{"formula": "GeSe", "sg": "#31", "xc": "optB86b-vdW", "volume [Å³/atom]": 23, "expt.": "GeSe (Pnma): volume 22.91 Å³/atom (diffraction)"}
{"formula": "InRhTiO₅", "sg": "#2", "xc": "r2SCAN meta-GGA", "volume [Å³/atom]": 12}
{"formula": "TmB₁₈C₃", "sg": "#44", "xc": "r2SCAN meta-GGA", "volume [Å³/atom]": 8}
{"formula": "CuSiO", "sg": "Cmcm", "xc": "r2SCAN meta-GGA", "volume [Å³/atom]": 14}
{"formula": "FeGa₂Al", "sg": "#10", "xc": "r2SCAN meta-GGA", "volume [Å³/atom]": 15}
{"formula": "Cr2SiO4", "sg": "P42/mcm", "xc": "r2SCAN+U", "volume [Å³/atom]": 12, "expt.": "Cr2SiO4 (Fddd): volume 10.89 Å³/atom (diffraction)"}
{"formula": "alpha-Cu₂P₂O₇", "xc": "r2SCAN+rVV10", "volume [Å³/atom]": 11, "expt.": "volume 10.97 Å³/atom (diffraction)"}
{"formula": "Sr₃YFe₄Sn₁₂", "sg": "#223", "xc": "r2SCAN meta-GGA", "volume [Å³/atom]": 24}
{"formula": "Nd2PdPb", "sg": "Pnma", "xc": "r2SCAN meta-GGA", "volume [Å³/atom]": 28}
{"formula": "FeGaB", "sg": "Pnma", "xc": "r2SCAN meta-GGA", "volume [Å³/atom]": 10}
{"formula": "CaAlC2", "sg": "P21/m", "xc": "r2SCAN+rVV10", "volume [Å³/atom]": 14}
{"formula": "Bi2NiHfO6", "sg": "P-1", "xc": "r2SCAN+U+rVV10", "volume [Å³/atom]": 15}
{"formula": "NiSbO(PO₄)", "sg": "#2", "xc": "r2SCAN+U+rVV10", "volume [Å³/atom]": 12}
{"formula": "TaCoAs₂", "sg": "#62", "xc": "DFT (PBEsol)", "volume [Å³/atom]": 16}
{"formula": "ordered Ge₀.₅Si₀.₅", "sg": "#51", "xc": "r2SCAN+rVV10", "volume [Å³/atom]": 21}
{"formula": "MgMnN₂", "sg": "#166", "case": "nonmagnetic calculation", "xc": "r2SCAN meta-GGA", "volume [Å³/atom]": 9}
{"formula": "SiO2", "sg": "I-42d", "xc": "r2SCAN meta-GGA", "volume [Å³/atom]": 11, "expt.": "SiO2 (P3221): volume 12.56 Å³/atom (298 K, diffraction)"}
{"formula": "MnInGaAlO₆", "sg": "#1", "xc": "r2SCAN meta-GGA", "volume [Å³/atom]": 11}
{"formula": "LaYCrO₆", "sg": "#5", "xc": "r2SCAN meta-GGA", "volume [Å³/atom]": 13}
{"formula": "Co2Hf2NbN5", "sg": "C2/m", "xc": "r2SCAN meta-GGA", "volume [Å³/atom]": 11}
{"formula": "SnMoO5", "sg": "P-1", "xc": "r2SCAN+rVV10", "volume [Å³/atom]": 12}
{"formula": "YZrAsS₅", "sg": "#186", "xc": "r2SCAN+rVV10", "volume [Å³/atom]": 23}
{"formula": "Pt₉Si", "sg": "#63", "xc": "r2SCAN meta-GGA", "volume [Å³/atom]": 15}
{"formula": "Ni₂InSb₃", "sg": "#44", "xc": "r2SCAN+rVV10", "volume [Å³/atom]": 23}